Computed values

A sheet of VPtSe4 (C2/m) (2 layers) was studied in HSE06+D3(BJ), where its magnetic moment equals 0.2 μB per atom.
Within r²SCAN+D3(BJ), K4InBr4Cl (I4/m) (remark: doubtful: it includes the strain energy of another functional's geometry) is found to have a mixing energy relative to K4InBr5 and K4InCl5 in the I4/m structure of 4.456 meV/atom.
A (010) film of Ti4In (about 8 Å thick ({001} on the underlying tetragonal axes), with Sn for the outermost In) was studied in GGA-PBEsol, where its average DOS within approximately ±0.2 eV of the Fermi level equals 1.469 states/eV per atom, its spin polarisation of the electronic states near the Fermi level equals 4.58 % and its maximum spin magnetic moment on a single atom equals 0.385 Bohr magnetons.
Within r2SCAN meta-GGA, TaIrZn2 (I-4m2) is found to have a unit-cell edge length a of 4.231 angstrom, a lattice constant c of 6.598 angstrom, a crystal density of 14.17 g cm⁻³, an average nearest-neighbor distance of 2.683 angstrom and a shortest interatomic distance d_min of 2.683 angstrom.
RbBrF2 (#166) was studied in N12, where its calculated energy gap equals 3.1 eV.
Fe2Co3Pd3(11-20) (#156) (6.6 Å thick layer) was studied in r2SCAN meta-GGA, where its average DOS within approximately ±0.2 eV of the Fermi level equals 0.618 states/eV per atom, its spin polarisation of the electronic states near the Fermi level equals -49.00 % and its maximum spin magnetic moment on a single atom equals 3.341 Bohr magnetons.
The (010) surface of SrCaZnP2 (Cmc21) (8.0 Å film) was studied in r2SCAN meta-GGA, where its IP equals 2.5 eV.
Within SevenNet-l3i5 (machine-learned potential), TiCo2Ge (Fm-3m) is found to have a volume per atom of 12 A^3/atom.
Within SG4, Hf2Te3(010) (#11) (9.7 Å thick layer) is found to have a work function φ of 4.2 eV.
Within HSE06 hybrid DFT, BaSrCa2Sb2O (Imm2) is found to have a mean Ca NN distance of 2.378 angstrom.
Scandium at the niobium position in rhombohedral potassium niobate (#160) (1/7 substitution) was studied in WC (remark: doubtful: it includes the strain energy of another functional's geometry), where its ΔE_sub equals 2.8 eV.
Within optB88-vdW, a 2D sheet of PdSnSe3 (#11) (2-layer) is found to have a cleavage energy of 0.4 J m⁻².
V2RhGa (I4/mmm) was studied in r2SCAN meta-GGA, where its heat of formation equals -0.5 eV/atom.
Within PET-OMat-S (machine-learned potential), Mg3IrCu (#63) is found to have a minimum optical phonon frequency ω_min at the Γ point (imaginary modes negative) of 42.05 cm^-1.
Within vdW-DF2, BaAl2Ge2(100) (#139) (8.5 Å thick layer) (remark: doubtful) is found to have an average DOS within approximately ±0.2 eV of the Fermi level of 0.496 states/eV per atom.
Within r2SCAN meta-GGA, Cs6K4CuAgSb4 (#10) is found to have a heat of formation of -0.5 eV/atom.
Within r2SCAN meta-GGA, ordered Sr4CdInSn1.5Si0.5 (#42) is found to have a crystal density of 4.607 g cm⁻³, an average nearest-neighbor distance of 3.166 angstrom, a unit-cell edge length a of 9.308 angstrom, a unit-cell edge length b of 9.732 angstrom, a lattice constant c of 24.50 angstrom and an average distance from Si to its 2 nearest neighbors of 2.763 angstrom.
Nb6CuPb (#200) was studied in HSEsol (remark: doubtful: it includes the strain energy of another functional's geometry), where its mixing energy relative to Nb3Cu and Nb3Pb in the Pm-3n structure equals 64.29 meV/atom.
Within GGA-PBEsol, cadmium at the indium position in ordered In0.25Al0.75P (#160) (1/4 substitution) (remark: doubtful: the moment doesn't fit the electron count, so bands are partly filled on this k-mesh) is found to have a total magnetization of the cell of 0.556 Bohr magnetons and a maximum spin magnetic moment on a single atom of 0.089 Bohr magnetons.
D022 VAl3 (I4/mmm) was studied in GGA-PBEsol, where its unit-cell edge length a equals 3.739 angstrom, its lattice constant c equals 8.249 angstrom, its crystal density equals 3.797 g cm⁻³, its average nearest-neighbor distance equals 2.644 angstrom and its shortest interatomic distance d_min equals 2.644 angstrom. Experimentally, it has a = 3.777, c = 8.324 Å (powder X-ray diffraction).
Within HSE06 hybrid DFT, Pb substituting for Ta in TaSi2 (P3212) (1 in 9) (remark: doubtful: it includes the strain energy of another functional's geometry) is found to have a ΔE_sub of 6.8 eV.
Ba4PtAg2(110) (#12) (9.0 Å thick layer) was studied in HSE06 hybrid DFT, where its calculated energy gap equals 0.0 eV.
Within rVV10, ZrTi2SnS8 (#10) is found to have an average DOS within approximately ±0.4 eV of the Fermi level of 0.163 states/eV per atom.
Within GGA-PBEsol, La substituting for Ca in Ca2Rh4InGa3 (C222) (1 in 6) is found to have an average DOS within approximately ±0.4 eV of the Fermi level of 0.427 states/eV per atom.
Within HSE06 hybrid DFT, ruthenium at the platinum position (11-fold site) in Pt2Ge (#157) (1/18 substitution) (remark: doubtful: it includes the strain energy of another functional's geometry) is found to have a ΔE_sub of 1.3 eV.
CaLa2Zn (#99) was studied in GGA-PBEsol, where its Debye temperature (elastic) equals 207.7 K.
The (100) surface of CaHfIr (P4/nmm) (4.5 Å film) was studied in HSE06 hybrid DFT, where its calculated energy gap equals 0.0 eV.
Within r²SCAN+rVV10, neutral antisite zirconium on the titanium sublattice in a sheet of ordered Zr0.25Ti0.75Te2 (36-atom supercell, elemental reference states) is found to have an E_f of -0.6 eV.
The (100) surface of Ba4SbTe2Br (I4/mmm) (10.3 Å film) was studied in HSE06 hybrid DFT, where its average nearest-neighbor distance equals 3.403 angstrom, its film thickness t from the outermost nuclear positions equals 7.101 angstrom and its shortest interatomic distance d_min equals 3.318 angstrom.
Within GAM, a neutral bismuth monovacancy in Sc2Cu2Bi (#127) (30-atom simulation cell) is found to have an average DOS within approximately ±0.4 eV of the Fermi level of 0.719 states/eV per atom.
A neutral Zr interstitial in Sc2ZrGaN (P4/mmm) (30-atom cell, from the pure elements) was studied in optB86b-vdW (remark: doubtful: it includes the strain energy of another functional's geometry), where its E_f equals 3.8 eV.
Within r2SCAN meta-GGA, FeCoNi2 (P-3m1) is found to have a magnetic moment of 1.5 μB per atom.